formula; space group; case; functional; remark; result; observed
tantalum molybdenum sulfide TaMoS4; P-6m2; -3.6% (0001) biaxial strain, out-of-plane dimension fixed; PBE+D3(BJ); -; "avg. NN distance r_NN 2.408 Å; minimum first-shell distance around Mo 2.389 Å; maximum distance from Mo to its first-shell neighbors 2.389 Å"; -
lanthanum orthotantalate; P-4m2; -; HSE06; -; calculated lowest direct bandgap 4.148 eV; -
gallium orthovanadate; Cmmm; at the lattice parameters of AlVO4; PBE; -; directional harmonic mean hole mass ⟨1/m_h*⟩⁻¹ 1.710 m_0; -
Mn-Ni-Cu compound MnNi2Cu; Cmmm; -; MACE-MPA-0 (machine-learned potential); not the ground state; min. optical phonon freq. at Γ (imag. as negative) 106.5 cm⁻¹; -
zirconium tin selenide ZrSnSe4; Imma; -; MACE-MPA-0 (machine-learned potential); -; min. optical phonon freq. at Γ (imag. as negative) 31.31 cm⁻¹; -
tungsten molybdenum chromium nitride W3Mo2CrN6; C2/m; +2.4% (001) biaxial strain, out-of-plane dimension fixed; PBE; -; total magnetic moment per atom 0.19 Bohr magnetons per atom; -
tetragonal lead(II) titanate; P4mm; under uniaxial strain of -0.8% in the [110] direction; r²SCAN; without LO-TO splitting; top zone-centre optical mode 726 cm⁻¹; unstrained PbTiO3 (tetragonal perovskite, P4mm): highest zone-centre phonon = 626.8 cm⁻¹ (ceramic, 300 K, unpolarised Raman)
Lu-Ni-Ga compound Lu3NiGa5; P-62m; under uniaxial strain of +0.5% in the [0001] direction; MACE-MPA-0 (machine-learned potential); -; V/N 18.5 Å³/atom; -
nickel cobalt sulphide; C2/m; -; revPBE; -; K_0 93 GPa; -
InAl2BP4; R3m; -; LDA; -; enthalpy of formation -0.21 eV per atom; -
molybdenum vanadium rhenium sulfide Mo2VReS8; Pmm2; +1% equibiaxial strain in (010); PBE+D3(BJ); -; V/N 16.9 Å³/atom; -
Mn-Fe-Co compound MnFeCo6; Fm-3m; -; PBEsol; -; total magnetic moment per atom 1.69 Bohr magnetons per atom; -
Al4PN3; Cm; -; r²SCAN; -; directional harmonic mean hole mass ⟨1/m_h*⟩⁻¹ 0.401 m_0; -
SnGe3; P-3m1; -1.6% biaxial strain in the (0001) plane; LDA; without LO-TO splitting; top zone-centre optical mode 283 cm⁻¹; -
SnHfMoSe6; P3m1; -; rev-vdW-DF2; -; enthalpy of formation -0.64 eV per atom; -
MnO2; P42nm; -; HSE06; -; maximum local spin moment 2.536 μ_B; MnO2 (P42/mnm): ordered moment = 2.34 μB (for Mn)
MgZn2S2Se; P3m1; -; PET-OMat-S+D3(BJ) (machine-learned potential); -; K_0 65 GPa; -
indium orthophosphate; Pnma; under uniaxial strain of +1.2% in the [010] direction; PBEsol; -; "E_strained − E_unstrained 0.591 meV per atom; uniaxial normal stress (compression negative) 1.554 GPa"; -
tin platinum sulfide SnPtS4; -; two-dimensional crystal, ε_biax = +1% in plane; HSE06; -; conduction band minimum below the vacuum level 4.66 eV; -
zinc-blende gallium mononitride; -; -2.4% equibiaxial strain in (001); PBE+D3(BJ)-ATM; -; "min. optical phonon freq. at Γ (imag. as negative) 542.2 cm⁻¹; mean high-frequency relative permittivity 5.905"; unstrained GaN (zinc blende, F-43m): electronic permittivity = 5.35 (single crystal, 300 K)
MoSeTe; -; two-dimensional crystal, uniaxial strain ε_xx = +1.5%, x ∥ shortest lattice vector; LAK; doubtful; E_vac − E_VBM 4.79 eV; -
zinc-blende GaSb; F-43m; +3% biaxial strain in the (001) plane; PW91; without LO-TO splitting; top zone-centre optical mode 204 cm⁻¹; unstrained GaSb (zinc blende, F-43m): highest zone-centre phonon = 225.6 cm⁻¹ (Raman scattering)
W2CSi; P-6m2; -; r²SCAN; -; "elastic stiffness coefficient c13 204.2 GPa; elastic stiffness coefficient c33 611.3 GPa; elastic stiffness coefficient c44 237.0 GPa; isotropic Poisson ratio (VRH) 0.248; v_L (polycrystal) 6.324 km s⁻¹; transverse elastic wave velocity in the polycrystal 3.661 km s⁻¹"; -
wurtzite InN; P63mc; -; rev-vdW-DF2; -; K_0 124 GPa; bulk modulus = 144 GPa (wurtzite, X-ray diffraction)